Computed values

crystal	symmetry	case	theory	remark	result	lab value
Bi3SbO4F4	Cm	-	rVV10	-	mass density 8.098 g/cm³; avg. NN distance r_NN 2.295 Å; lattice parameter along the a axis 7.690 Å; b lattice parameter 7.581 Å; c 7.308 Å; lattice parameter β (conventional cell) 121.2 deg	-
Y2InP	C2/m, #12	-	LDA	-	density of states N(E) averaged over approximately E_F ± 0.4 eV 0.523 states/eV per atom	-
Ra2BaSr3Se6	Cm	-	HSE	-	cell volume per atom 34.6 Å³ per atom	-
4H-SnS2	P63mc	-	rev-vdW-DF2	-	cell volume per atom 23.1 Å³ per atom	-
AgGaTe2O8	C2/m, #12	in the unit cell of AgInTe2O8	r²SCAN50	-	computed band gap 5.60 eV	-
Ti2MoCu	Fm-3m, #225	-	PET-OMat-S (machine-learned potential)	-	v_L (polycrystal) 5.563 km s⁻¹; shear sound speed (polycrystalline) 2.789 km s⁻¹; Debye temperature from elastic constants 376.9 K	-
Hf6Nb2CrIn3	Cmmm, #65	-	GGA-PBEsol	-	cell volume per atom 19.7 Å³ per atom	-
Ga5N2AsSb2	Cm, #8	-	r²SCAN+SOC	doubtful: it includes the strain energy of another functional's geometry	enthalpy of formation -0.13 eV per atom	-
TaP	Cmcm	-	r²SCAN	doubtful	lowest Γ-point phonon frequency excluding acoustic modes (imaginary reported as negative) 45.41 cm^-1	-
TlPS2Se2	C2, #5	-	GGA-PBEsol	doubtful	static k value 15.9	-
MgSnO2	I4mm	-	rVV10	-	computed lowest direct bandgap 1.947 eV	-
Cu2CdSnTe4	I-42m	-	vdW-DF2	-	computed band gap 0.00 eV	-
Ta2V2Si4SbP3	I4mm, #107	-	HISS	-	cell volume per atom 14.6 Å³ per atom	-
RbIBr2	R-3m, #166	-	LDA	-	lowest Γ-point phonon frequency excluding acoustic modes (imaginary reported as negative) 51.63 cm^-1	-
ScHfMo4	F-43m, #216	-	HSE	-	cell volume per atom 17.8 Å³ per atom	-
HfMo2SiC4	P3m1, #156	-	r²SCAN	-	mass density 7.259 g/cm³; avg. NN distance r_NN 1.981 Å; lattice parameter along the a axis 3.419 Å; c 10.09 Å; average distance from the Hf site to its 4 nearest neighbors 2.166 Å	-
Sn2Sb2STe4	P-3m1, #164	-	LDA	-	C44 40.91 GPa; ν (Hill average) 0.238	-
In2AlSb3	Imm2, #44	-	r²SCAN	-	mass density 5.196 g/cm³; avg. NN distance r_NN 2.728 Å; lattice parameter along the a axis 4.544 Å; b lattice parameter 13.62 Å; c 6.423 Å; average distance from the Sb site to its 4 nearest neighbors 2.783 Å	-
BiF3	Cmcm	-	HSE06+D3	doubtful: two programs disagree under rVV10	cell volume per atom 13.7 Å³ per atom	BiF3 (Fm-3m): volume = 12.09 Å³/atom (295 K, diffraction)
Ti2RhPtGa2	P-6m2, #187	-	GGA-PBEsol	without LO-TO splitting	ω_max(Γ) 299 cm^-1	-
tetragonal WO3	P4/ncc, #130	+2% (001) biaxial strain, out-of-plane dimension fixed	r²SCAN	doubtful	shortest center-to-vertex distance in the O coordination polyhedron 1.740 Å	-
SrPbSO6	P312	-	HSE	-	computed lowest direct bandgap 3.140 eV	-
RbSnAs	P3m1, #156	-	r²SCAN	doubtful: two programs disagree under PBEsol	lowest Γ-point phonon frequency excluding acoustic modes (imaginary reported as negative) 66.64 cm^-1	-
YZrSn	P4/nmm	on the lattice of YZrBi	HSE	-	lowest Γ-point phonon frequency excluding acoustic modes (imaginary reported as negative) 83.54 cm^-1	-
3R-WSe2	R3m, #160	-	PET-OMat-S+D3(BJ) (machine-learned potential)	-	cell volume per atom 20.0 Å³ per atom	WSe2 (P63/mmc): volume = 20.15 Å³/atom (diffraction)
Hf2S	P-3m1	-	r²SCAN	-	resistivity ρ at 300 K 22.6 μΩ cm	-
BaHgAsH	P4/nmm, #129	-	HSE	doubtful: it relaxed to a cell whose proportions differ from the given one's by over 8%; without LO-TO splitting	ω_max(Γ) 766 cm^-1	-
Hg2Zn4S3Se3	P3m1	-	GGA-PBEsol	-	lowest Γ-point phonon frequency excluding acoustic modes (imaginary reported as negative) 21.62 cm^-1	-
SrCu2O2	I41/amd, #141	[110] axis strained uniaxially by +1.6%	r²SCAN+D4	-	static k value 13.7	-
LiLu2NbO6	R3	-	HSE	-	cell volume per atom 12.9 Å³ per atom	-
LaRh2AsP	I4mm, #107	-	r²SCAN	-	ρλ along the c-axis 12.03 10⁻¹⁶ Ω m²	-
Au3Cu	I4/mmm	-2.4% biaxial strain in the (100) plane	r²SCAN	-	cell volume per atom 16.0 Å³ per atom	unstrained Au3Cu (Pm-3m): volume = 15.76 Å³/atom (diffraction)